First-principles data

tetragonal Zr2GeSiO8 (space group No. 82) by HSE06@PBE -> theoretical lowest direct bandgap 6.364 eV
Sn5MgS6 (space group P4mm) by HSE06@PBE -> theoretical lowest direct bandgap 0.892 eV
orthorhombic GeS (space group No. 63) by HSE06@PBE -> theoretical lowest direct bandgap 1.414 eV [measured: GeS (Pnma): smallest direct gap = 1.59 eV (single crystal, 295 K, photoreflectance)]
orthorhombic TiZr2Pb3O9 (space group No. 38), -4.5% (100) biaxial strain, out-of-plane dimension fixed by r2SCAN0 (remark: doubtful: the step to a band edge, which was taken from another method's bands, may not hold here) -> theoretical lowest direct bandgap 5.024 eV
monoclinic AuH4BiO4 (space group No. 10) by HSE -> theoretical lowest direct bandgap 3.728 eV
cubic NbKO3 by GW (G0W0 from PBE) -> theoretical lowest direct bandgap 3.189 eV
orthorhombic Cd2SeSO8 (space group No. 38), (001) in-plane biaxial strain of -0.8% by PBE+D3(BJ) -> theoretical lowest direct bandgap 2.341 eV
tetragonal InZn2AgTe4 (space group No. 121) by GGA-PBE -> theoretical lowest direct bandgap 0.630 eV
wurtzite MgTe (space group No. 186), (10-10) in-plane biaxial strain of +1.5% by GGA-PBE -> theoretical lowest direct bandgap 2.226 eV [measured: unstrained MgTe (β, wurtzite, P63mc): band gap = 3.49 eV (direct)]
rhombohedral AsSbSTe2 (space group No. 160), at p = 3 GPa by GW (G0W0 from PBE) (remark: doubtful: the step to a band edge, which was taken from another method's bands, may not hold here) -> theoretical lowest direct bandgap 0.202 eV
hexagonal ordered GaSe0.5S0.5 (space group No. 187) by LDA -> theoretical lowest direct bandgap 0.876 eV
trigonal ordered In0.5Sc0.5N (space group No. 156), (0001) in-plane biaxial strain of +2% by GW (G0W0 from PBE) -> theoretical lowest direct bandgap 1.939 eV
monoclinic AlSc5N6 (space group No. 8), at the lattice parameters of Ga5AlN6 by HSE -> theoretical lowest direct bandgap 3.124 eV
orthorhombic Zn2Mg6Te7Se (space group No. 44), (001) in-plane biaxial strain of -2.25% by LDA -> theoretical lowest direct bandgap 0.387 eV
rhombohedral ordered Ge0.125Si0.875 (space group No. 160), (0001) in-plane biaxial strain of -1.5% by GGA-PBEsol -> theoretical lowest direct bandgap 1.538 eV
alpha-GeTe by HSE06@PBE -> theoretical lowest direct bandgap 0.779 eV
orthorhombic GaIn3Sb2P2 (space group No. 35) by r²SCAN (remark: doubtful: the gap is so narrow that the bands may be crossed or inverted) -> theoretical lowest direct bandgap 0.076 eV
tetragonal ordered Cd0.5Hg0.5S (space group No. 115) by HSE06@PBE -> theoretical lowest direct bandgap 1.187 eV
orthorhombic ClF3 (space group No. 36) by rev-vdW-DF2 -> theoretical lowest direct bandgap 2.657 eV
tetragonal Sn2GeSiO8 (space group No. 115) by HSE06@PBE -> theoretical lowest direct bandgap 4.415 eV
monoclinic AlGaLi2O4 (space group No. 7), +3% (001) biaxial strain, out-of-plane dimension fixed by GGA-PBE -> theoretical lowest direct bandgap 3.977 eV
trigonal ordered Cd0.5Zn0.5O (space group No. 156), -1.5% (0001) biaxial strain, out-of-plane dimension fixed by PBE+D3(BJ) (remark: doubtful: the gap is so narrow that the bands may be crossed or inverted) -> theoretical lowest direct bandgap 0.028 eV
B2 KCl (space group Pm-3m) by GGA-PBE -> theoretical lowest direct bandgap 5.111 eV [measured: KCl (Fm-3m): band gap = 8.68 eV (from Wannier series limit, n=1 and 2 lines, optical exciton series)]
rhombohedral Fe3RuSi4 (space group No. 146) by rSCAN -> theoretical lowest direct bandgap 0.255 eV